| crystal | symmetry | case | method | remark | result | expt. |
|---|---|---|---|---|---|---|
| BiSbS3 | C2, no. 5 | - | HSE06@PBE | - | calculated lowest direct band-gap energy E_dir 1.830 eV | - |
| CdZrO3 | R3c | -0.5% biaxial strain in the (10-10) plane | AM05 | - | calculated energy gap 2.59 eV | - |
| HfCoNiSi2 | I-4m2 | +1.5% biaxial strain in the (100) plane | GGA-PBEsol | - | mean density of states in a window of roughly ±0.2 eV centred on E_F 0.710 states/eV per atom; spin polarization near E_F 6.47 %; largest local magnetic moment (spin contribution) 0.256 μB; strain energy per atom 5.581 meV per atom; half-trace of the in-plane stress tensor (compression negative) 4.445 GPa | - |
| La3NbO7 | Cmcm | +3% biaxial strain in the (001) plane | PW91 | - | calculated energy gap 3.01 eV | unstrained La3NbO7 (phase not stated): band gap = 3.9 eV (powder) |
| Nb4AsP3 | Cm, no. 8 | biaxial ε_∥ = +2%, (001) plane | GGA-PBE | doubtful | mean density of states in a window of roughly ±0.2 eV centred on E_F 0.157 states/eV per atom | - |
| VOF3 (vanadium trifluoride oxide) | Pnc2, no. 30 | - | GGA-PBEsol | - | calculated lowest direct band-gap energy E_dir 2.170 eV | - |
| NbTaSe3 | P21/m, no. 11 | at p = 6 GPa | DFT-LDA | - | mean density of states in a window of roughly ±0.2 eV centred on E_F 0.397 states/eV per atom | - |
| In5P2As3 | R3m, no. 160 | biaxial ε_∥ = -0.75%, (11-20) plane | PET-OMAD-S (machine-learned potential) | - | strain energy per atom 1.074 meV per atom; half-trace of the in-plane stress tensor (compression negative) -0.840 GPa | - |
| SnPb | I-4m2, no. 119 | - | LDA (VWN) | - | calculated energy gap 0.00 eV | - |
| AlMoTiC | P-3m1, no. 164 | at p = 6 GPa | r2SCAN meta-GGA | - | calculated energy gap 0.00 eV | - |
| NiBi2HfO6 | R3 | - | r2SCAN meta-GGA | doubtful | directionally averaged hole effective mass (harmonic mean) 1.726 mₑ | - |
| rutile GeO2 | P42/mnm | -1% biaxial strain in the (001) plane | GGA-PBE | doubtful | static dielectric constant ε_0 14.5 | unstrained GeO2 (P42/mnm): static permittivity = 14.5 (single crystal, in the basal plane, infrared reflectance) |
| VSnS4 | P3m1 | +0.5% biaxial strain in the (0001) plane | DFT-LDA | - | largest local magnetic moment (spin contribution) 1.005 μB | - |
| ilmenite-type calcium metastannate | - | at p = 3 GPa | GGA-PBEsol | - | conduction-band effective mass 0.37 mₑ | - |
| Al3InO6 | R-3, no. 148 | ordered R3 structure with 12% unlike-atom pairs | GGA-PBE | doubtful: it includes the strain energy of another functional's geometry | formation energy from the elements -2.59 eV/atom | - |
| InGaSe2 | - | sheet, +2% biaxial strain in its plane | MACE-MPA-0 (machine-learned potential) | - | lowest zone-center optical phonon frequency (negative if imaginary) 48.87 cm-1 | - |